Calculated properties

MoCo3GeSi3 in R3, pressurized to 2 GPa by DFT-PBE → calculated bandgap energy 0.00 eV
gallium aluminum nitride GaAl2N3 in Immm, uniaxial strain ∥ [100]: +0.8% by HSE06@PBE → calculated bandgap energy 4.00 eV; vs experiment: GaAl2N3 (alloy, P63mc): band gap 4.87 eV (film, optical transmittance and reflectance)
zirconium titanium selenide ZrTiSe4 in P-4m2, pressurized to 3 GPa by RPBE → calculated bandgap energy 0.00 eV
BaTiPCl in R3m by DFT-PBE → calculated bandgap energy 0.00 eV
potassium barium silicide K2BaSi4 in Ima2 by PW91 → calculated bandgap energy 1.16 eV
GeC5 in P3m1, biaxial ε∥ = +2.4%, (0001) plane by DFT-PBEsol → calculated bandgap energy 1.23 eV
calcium lanthanum aluminum oxide CaLaAlO4 in I4mm, lattice parameters set to SrLaAlO4 values by HSE06@PBE → calculated bandgap energy 5.03 eV
yttrium scandium aluminum nitride YSc2AlN4 in C2/m, biaxial ε∥ = +1%, (100) plane by DFT (LDA) → calculated bandgap energy 0.32 eV
Chevrel-phase Mo6InSe8 in R-3 by DFT-PBEsol → calculated bandgap energy 0.00 eV; vs experiment: band gap 0 eV (Mo6PbS8 type, a metal, no gap)
lead bromide PbBr2 in Cmce, biaxial ε∥ = -0.5%, (001) plane by DFT-HSE06 → calculated bandgap energy 3.23 eV; vs experiment: unstrained PbBr2 (Pnma): optical gap 3.97 eV (8 K, polarized reflectance)
Ag9InSnBi in P3m1 by DFT-r2SCAN → calculated bandgap energy 0.00 eV
Ga3Al3N5As in Cm by PW91+SOC → calculated bandgap energy 0.00 eV
cesium bromide CsBr in Pm-3m, lattice parameters set to TlBr values by WC → calculated bandgap energy 4.49 eV; vs experiment: unstrained CsBr (CsCl type, Pm-3m): band gap 7.3 eV (mostly low-temperature values)
gallium aluminum arsenide Ga7AlAs8 in Cm, biaxial ε∥ = -2%, (100) plane by HSE06@PBE → calculated bandgap energy 1.11 eV
Pb2ZrTiO6 in Pmm2 by DFT-r2SCAN → calculated bandgap energy 2.77 eV
rutile-type ZrO2 in P42/mnm, -2.25% biaxial strain in the (001) plane by GW (G0W0@PBE) → calculated bandgap energy 5.20 eV; vs experiment: unstrained ZrO2 (phase not stated): band gap 5.7 eV (approximate)
WS2 in P63/mmc by PBE+D3(BJ) → calculated bandgap energy 0.90 eV; vs experiment: band gap 1.35 eV (2H)
zirconium tungsten silver sulfide ZrWAg2S4 in P3m1, pressurized to 0.5 GPa by DFT-HSE06 → calculated bandgap energy 0.00 eV
ZrSi2O6 in C222, +3.6% biaxial strain in (001), no Poisson relaxation by PBE0@PBE → calculated bandgap energy 7.31 eV
CuAlCl2Br2 in Cm by DFT-HSE06 → calculated bandgap energy 3.16 eV; vs experiment: CuAlCl2Br2 (alloy, P-42c): optical gap 4.39 eV (diffuse reflectance onset)
intermetallic Sn3Al in P4/mmm by DFT-r2SCAN → calculated bandgap energy 0.00 eV
NbOS, atomically thin sheet, -2.4% equibiaxial in-plane strain by DFT-r2SCAN → calculated bandgap energy 0.00 eV
Al3PAsSb in Cm, biaxial ε∥ = +3%, (001) plane by PBE0 → calculated bandgap energy 2.25 eV
Mg2PBr in P-6m2, +4.5% shear deformation between [1-100] and [11-20] by DFT (LDA) → calculated bandgap energy 0.58 eV